DFT results

When L12 CrPt3 (Pm-3m) is calculated with PBEsol, the mean atomic volume is 14.4 Å³/atom. In experiments on CrPt3 (Pm-3m), the volume is 14.52 Å³/atom (diffraction). We ran LDA on Ca2BiSb2 (Immm) and found that its enthalpy of formation is -0.77 eV per atom. When V₂TaSn intermetallic (#63) (-0.75% biaxial strain in the (001) plane) is calculated with HSE06, the mean atomic volume is 15.9 Å³/atom. When rock-salt indium(III) phosphide is calculated with LDA, the mean atomic volume is 19.8 Å³/atom. When InP (F-43m) is measured, the volume is 25.41 Å³/atom (diffraction). We ran r2SCAN on Ti₃SnO₈ (titanium tin oxide) (#21) and found that its crystal density is 4.470 g/cm^3, its avg. NN distance rNN is 1.945 angstrom, its unit-cell parameter a is 5.405 angstrom, its length of lattice vector b is 9.921 angstrom, its length of lattice vector c is 5.408 angstrom and its mean nearest-neighbour (NN) distance of titanium for a coordination number of 6 is 1.966 angstrom. When Pb₅ZnSe₂Te₄ (#156) is calculated with vdW-DF-C09, the orientationally averaged effective hole mass (harmonic average) is 0.590 m_e. When CaNiSn₃ intermetallic (#107) is calculated with r2SCAN, the enthalpy of formation is -0.36 eV per atom. When Hg₂Zn₃Se₄Te (#160) is calculated with r²SCAN+D3(BJ), the enthalpy of formation is -0.50 eV per atom. When CoPtNi₂ intermetallic (#123) is calculated with SevenNet-0 (machine-learned potential), the enthalpy of formation is -0.04 eV per atom. We ran r2SCAN on PbCd3TeSSe2 (Cm) and found that its orientationally averaged effective hole mass (harmonic average) is 0.762 m_e. When FrAlS₂ (francium aluminum sulfide) (#15) (on the lattice of FrGaS2) is calculated with r2SCAN, the avg. NN distance rNN is 2.643 angstrom and the mean bond length between the Al site and its 4 nearest neighbours is 2.266 angstrom. We ran DSH on SrCu₂SiSe₂Te₂ (#5) and found that its calculated bandgap is 2.11 eV. We ran HISS on CoSnCl₅F (#1) and found that its mean atomic volume is 21.7 Å³/atom. When NbGaN₂ (niobium gallium nitride) (#156) is calculated with r2SCAN, the enthalpy of formation is -0.56 eV per atom. When CuAuMnGeSe4 (I-4) is calculated with PBEsol+DMFT, the calculated bandgap is 0.29 eV. When WZrC₂ (tungsten zirconium carbide) (#166) is calculated with PET-MAD-S 1.6 (machine-learned potential), the mean atomic volume is 11.5 Å³/atom. When Li2H6PtO6 (P-3) is calculated with HSE06+D3, the unit-cell parameter a is 5.311 angstrom, the length of lattice vector c is 4.464 angstrom, the crystal density is 4.735 g/cm^3, the avg. NN distance rNN is 1.181 angstrom, the min. H–1NN distance is 0.973 angstrom and the longest H bond length in the first coordination shell is 0.973 angstrom. In the lab, it shows a = 5.341 Å. When Sr2H2BrI (P4mm) is calculated with HSE06, the lowest optical phonon frequency at Γ (imaginary shown as negative) is 64.77 cm^-1. We ran PBEsol on MoSi2-type Au₂Al (remark: without LO-TO splitting) and found that its top zone-centre optical mode is 200 cm^-1. When Ca2In4S5O3 (Cm) is calculated with r2SCAN (remark: doubtful: the cell and its end members may not have kept one structure), the enthalpy of mixing ΔH_mix from the Fd3̄m end members CaIn₂O₄ and CaIn₂S₄ is 62.77 meV atom⁻¹. When In₃AlP₃Sb (#160) is calculated with PBEsol, the enthalpy of formation is -0.20 eV per atom. When RbMgAgTe₂ (rubidium magnesium silver telluride) (#119) (-1% uniaxial strain along [001]) is calculated with PBEsol, the total energy per atom referenced to zero strain is 0.300 meV atom⁻¹ and the uniaxial stress (+ tensile, − compressive) is -0.315 GPa. We ran LDA on MgZrZn2 (Amm2) and found that its mean atomic volume is 17.0 Å³/atom. When Ta2V2WMn (P4mm) is calculated with PBEsol+SOC, the average DOS within approximately ±0.2 eV of the Fermi level is 0.787 states/eV per atom.